Within RPBE, MoFeB<sub>2</sub> (molybdenum iron boride) (Pmc2<sub>1</sub>) (keeping the CrFeB<sub>2</sub> lattice) is found to have a D(E) averaged from about 0.2 eV below to about 0.2 eV above E<sub>F</sub> of 0.568 states/eV per atom, an electron spin polarization in an energy window around E<sub>F</sub> of -36.10 % and a highest spin magnetic moment among all atomic sites of 1.304 μB.
Co<sub>2</sub>HfSi<sub>2</sub> (cobalt hafnium silicide) (I4/mmm) (uniaxially strained by +2.4% along [001]) was studied in PBEsol, where its D(E) averaged from about 0.2 eV below to about 0.2 eV above E<sub>F</sub> equals 0.463 states/eV per atom, its energy relative to the unstrained structure equals 6.244 meV per atom and its σ<sub>uniaxial</sub> (tensile > 0) equals 6.610 GPa.
half-Heusler GeInLi was studied in LDA (remark: doubtful), where its D(E) averaged from about 0.2 eV below to about 0.2 eV above E<sub>F</sub> equals 0.035 states/eV per atom.
Within r2SCAN+D4, AlAsP<sub>2</sub>Sb<sub>2</sub> (P3m1) (keeping the In<sub>2</sub>AlP<sub>2</sub>As lattice) is found to have a D(E) averaged from about 0.2 eV below to about 0.2 eV above E<sub>F</sub> of 0.532 states/eV per atom.
VO<sub>2</sub> (vanadium oxide) (Fm-3m) was studied in PBE, where its D(E) averaged from about 0.2 eV below to about 0.2 eV above E<sub>F</sub> equals 0.655 states/eV per atom, its avg. Fermi velocity v<sub>F</sub> equals 1.463 10⁵ m/s, its electron spin polarization in an energy window around E<sub>F</sub> equals 100 % and its highest spin magnetic moment among all atomic sites equals 1.002 μB.
TiPb2NbO6 (Pmm2) was studied in r2SCAN, where its D(E) averaged from about 0.2 eV below to about 0.2 eV above E<sub>F</sub> equals 0.253 states/eV per atom.
NbWS<sub>4</sub> (niobium tungsten sulfide) (Cm) was studied in LDA, where its D(E) averaged from about 0.2 eV below to about 0.2 eV above E<sub>F</sub> equals 0.443 states/eV per atom.
Experimentally, AlFe (Pm-3m) has an ordered moment of 0 μB (for Fe). B2 AlFe was studied in WC, where its D(E) averaged from about 0.2 eV below to about 0.2 eV above E<sub>F</sub> equals 1.062 states/eV per atom, its avg. Fermi velocity v<sub>F</sub> equals 3.203 10⁵ m/s, its electron spin polarization in an energy window around E<sub>F</sub> equals -74.72 % and its highest spin magnetic moment among all atomic sites equals 0.726 μB.
intermetallic AgIn (R-3m) was studied in r2SCAN+rVV10, where its D(E) averaged from about 0.2 eV below to about 0.2 eV above E<sub>F</sub> equals 0.315 states/eV per atom.
Within RPBE, ReO<sub>3</sub> (rhenium oxide) (P6<sub>3</sub>22) (biaxially strained by +1.5% in the (0001) plane) is found to have a D(E) averaged from about 0.2 eV below to about 0.2 eV above E<sub>F</sub> of 0.238 states/eV per atom, an energy relative to the unstrained structure of 4.395 meV per atom and an average in-plane stress (tensile positive) of 4.274 GPa.
HgPSe<sub>2</sub> (R-3m) was studied in r2SCAN, where its D(E) averaged from about 0.2 eV below to about 0.2 eV above E<sub>F</sub> equals 0.473 states/eV per atom and its avg. Fermi velocity v<sub>F</sub> equals 6.819 10⁵ m/s.
La<sub>2</sub>RuBiO<sub>6</sub> (lanthanum ruthenium bismuth oxide) (Fm-3m) was studied in PBE, where its D(E) averaged from about 0.2 eV below to about 0.2 eV above E<sub>F</sub> equals 0.373 states/eV per atom, its electron spin polarization in an energy window around E<sub>F</sub> equals -86.82 % and its highest spin magnetic moment among all atomic sites equals 0.778 μB.